Simulation summary

| Formula | Symmetry | System | Functional | Remark | Theoretical band gap [eV] | expt. |
|---|---|---|---|---|---|---|
| Li2SO4·H2O | P21, monoclinic | - | PBE0 | - | 8.35 | - |
| K3SmGa3B12S12I | P6322, hexagonal | - | r2SCAN | 4f levels left out | 2.78 | optical gap = 2.35 eV (diffuse reflectance) |
| zircon-type YCrO4 | - | - | r2SCAN+rVV10 | - | 0.00 | - |
| Sr2Si5N8 | Pmn21, orthorhombic | r2SCAN-optimized structure | HISS | - | 5.10 | optical gap = 4.68 eV (at an unstated temperature, by diffuse reflection, on a powder) |
| chalcopyrite CdSnAs2 | I-42d, tetragonal | - | SCAN | - | 0.00 | band gap = 0.26 eV (chalcopyrite, 298 K) |
| Ca2Fe2O5 | Pnma | - | r2SCAN+rVV10 | - | 1.22 | - |
| RbAuI3 | C2/m, monoclinic | based on the r²SCAN-rVV10 crystal structure | HSE06 | - | 0.86 | band gap = 1.11 eV (distorted double perovskite, monoclinic, powder absorption spectroscopy) |
| antifluorite Li2S | - | - | r2SCANh | - | 4.44 | - |